We ran PBE on ZrVSi2 (zirconium vanadium silicide) (space group Pmmm, no. 47) (at the lattice parameters of ZrHfSi2) and found that its density of states within about 0.2 eV of the Fermi level is 0.812 states/eV per atom, its spin polarisation near the Fermi level is 14.58 % and its largest spin moment on one atom is 0.445 μB.

When intermetallic WNb2 (space group P-3m1, no. 164) ((0001) biaxial strain, ε = +1%) is calculated with PBE, the lattice constant a is 4.647 Å, the lattice constant c is 2.790 Å, the density is 11.76 g/cm³, the mean distance to the nearest neighbour is 2.790 Å, the shortest distance from Nb to its first shell of neighbours is 2.790 Å and the longest distance from Nb to its first shell of neighbours is 2.841 Å.

When ordered InP0.5As0.5 (space group R3m, no. 160) is calculated with PBE, the formation energy is -0.23 eV/atom.

We ran PET-OMAD-S+D3(BJ) (machine-learned potential) on SeS2 (space group C2, no. 5) (P1-ordered, unlike-pair fraction 67%) (remark: doubtful: it relaxed to a cell whose proportions differ from the given one's by over 8%) and found that its energy relative to the C2 order with 67% unlike pairs is -0.916 meV/atom.

When ScInGe (scandium indium germanide) (space group F-43m, no. 216) is calculated with PET-MAD-S 1.6 (machine-learned potential) (remark: without LO-TO splitting), the highest zone-center phonon frequency is 170 cm-1.

When ordered Ba0.5Sr0.5ZrO3 (space group Pmm2, no. 25) is calculated with PBEsol, the shear modulus (Hill average) is 84.06 GPa, the Young's modulus (Hill average) is 213.6 GPa, the Poisson's ratio (Hill average) is 0.271, the longitudinal speed of sound in a polycrystal is 6.795 km/s and the transverse speed of sound in a polycrystal is 3.811 km/s.

We ran PBEsol on Cs2WI6 (cesium tungsten iodide) (space group Fm-3m, no. 225) and found that its density of states within about 0.2 eV of the Fermi level is 1.065 states/eV per atom, its shear modulus (Hill average) is 6.60 GPa, its Young's modulus (Hill average) is 16.89 GPa, its elastic constant C11 is 18.52 GPa, its elastic constant C12 is 9.86 GPa and its elastic constant C44 is 8.76 GPa.

When PbCdF4 (lead cadmium fluoride) (space group P4/mmm, no. 123) (under uniaxial strain of +3% in the [110] direction, other dimensions fixed) is calculated with HSE06@PBE, the computed band gap is 4.32 eV.

We ran RPBE on Mg2CdZnO4 (space group P3m1) and found that its hole mass (harmonic mean over directions) is 1.190 m_e.

When TiSiC2 (space group R3m, no. 160) is calculated with PET-OMat-S (machine-learned potential), the volume is 11.9 Å³/atom.

When ordered Cd0.5Zn0.5Se (space group P-4m2, no. 115) is calculated with r2SCAN, the bulk modulus is 58 GPa.

We ran PBE+U on MnZnO2 (manganese zinc oxide) (space group P3m1, no. 156) (ferromagnetic (0001) planes stacked antiferromagnetically) (remark: doubtful: it includes the strain energy of another functional's geometry) and found that its energy relative to the ferromagnetic start is 4.93 meV per Mn atom.

When WZ InAs ((0001) biaxial strain, ε = -3%) is calculated with LDA (remark: without LO-TO splitting), the highest zone-center phonon frequency is 229 cm-1. In experiments on InAs (P63mc), the highest zone-centre phonon is 217.2 cm⁻¹ (nanostructure, 78 K, Raman scattering).

When CdSiAs2 (space group Aem2, no. 39) is calculated with PET-OMAD-S (machine-learned potential), the shear modulus (Hill average) is 27.45 GPa, the Young's modulus (Hill average) is 71.81 GPa, the Poisson's ratio (Hill average) is 0.308, the longitudinal speed of sound in a polycrystal is 4.434 km/s, the transverse speed of sound in a polycrystal is 2.335 km/s and the elastic Debye temperature is 269.7 K.

We ran PBE on ScHf2NbO8 (scandium hafnium niobium oxide) (space group Cmm2, no. 35) and found that its hole mass (harmonic mean over directions) is 1.937 m_e.

We ran optB88-vdW on HfSi2N4 (space group P21/m, no. 11) and found that its volume is 12.4 Å³/atom.

When GeIn2S2Te2 (space group I-4m2, no. 119) is calculated with PET-OMAD-S (machine-learned potential), the volume is 25.8 Å³/atom.

We ran r2SCAN+rVV10 on ReSeO6 (space group P6/mmm) (remark: doubtful) and found that its density of states within about 0.4 eV of the Fermi level is 0.191 states/eV per atom.

When hexagonal La2O3 (space group P-3m1) (+1% uniaxial strain along [0001]) is calculated with PBE (remark: doubtful), the mean electron effective mass is 1.49 m_e.

When SrAl2HfO6 (strontium aluminum hafnium oxide) (space group R32, no. 155) is calculated with PBEsol, the lattice constant a is 5.257 Å, the lattice constant c is 12.73 Å, the density is 6.803 g/cm³ and the mean distance to the nearest neighbour is 1.954 Å.

We ran PET-OMat-S (machine-learned potential) on MgZnIn4O8 (space group F-43m) (-3% biaxial strain in the (001) plane, other dimensions held) and found that its energy relative to the unstrained cell is 22.95 meV/atom and its mean in-plane stress, positive in tension is -9.983 GPa.

When In5BN6 (space group Cm, no. 8) is calculated with PET-OMAD-S (machine-learned potential), the formation energy is 0.01 eV/atom.

When intermetallic Ti3Ni2Al4 (space group C222, no. 21) is calculated with PBEsol, the volume is 14.7 Å³/atom.

When NiMn (space group R-3m) (+1.5% biaxial strain in the (0001) plane) is calculated with LDA, the lattice constant a is 2.436 Å, the lattice constant c is 11.95 Å, the density is 9.220 g/cm³, the mean distance to the nearest neighbour is 2.436 Å, the shortest distance from Mn to its first shell of neighbours is 2.436 Å and the longest distance from Mn to its first shell of neighbours is 2.438 Å.

We ran PBEsol on Au2O3I (space group R-3m, no. 166) (pressure: 12 GPa) and found that its volume is 14.8 Å³/atom.

We ran PBE+D3(BJ) on MgHgH3F (space group Amm2) and found that its formation energy is -0.53 eV/atom.

When KNaI2 (space group R-3m) is calculated with RPBE, the volume is 44.0 Å³/atom.

We ran rev-vdW-DF2 on SnSb2Se2Te2 (space group R3m, no. 160) (uniaxially strained by +1% along [1-100]) and found that its energy relative to the unstrained cell is 0.459 meV/atom and its uniaxial stress, positive in tension is 0.497 GPa.

When C54 TiSi2 (space group Fddd) (+2.4% uniaxial strain along [100]) is calculated with LDA, the lattice constant a is 4.848 Å, the lattice constant b is 8.121 Å, the lattice constant c is 8.407 Å, the density is 4.175 g/cm³, the mean distance to the nearest neighbour is 2.515 Å and the shortest distance from Si to its first shell of neighbours is 2.511 Å. Experiment gives TiSi2 (Fddd) a = 4.8, b = 8.268, c = 8.552 Å (diffraction, on the paper's own axes). Experiment gives unstrained TiSi2 (C54, Fddd) a density of 4.12 g/cm³ (calculated from lattice constants, X-ray).

We ran SevenNet-l3i5 (machine-learned potential) on ordered Ba0.5Sr0.5HfO3 (space group P4/mmm, no. 123) (uniaxially strained by +1% along [001]) and found that its energy relative to the unstrained cell is 1.270 meV/atom and its uniaxial stress, positive in tension is 2.760 GPa.

We ran PET-OMat-S (machine-learned potential) on Zn5Si (zinc silicide) (space group R32, no. 155) and found that its formation energy is 0.13 eV/atom.

We ran HSE06@PBE on Pb7S5Te2 (space group C2/m, no. 12) (uniaxially strained by +1.5% along [010]) (remark: doubtful: the step to a band edge, which was taken from another method's bands, may not hold here) and found that its computed smallest direct gap is 0.614 eV.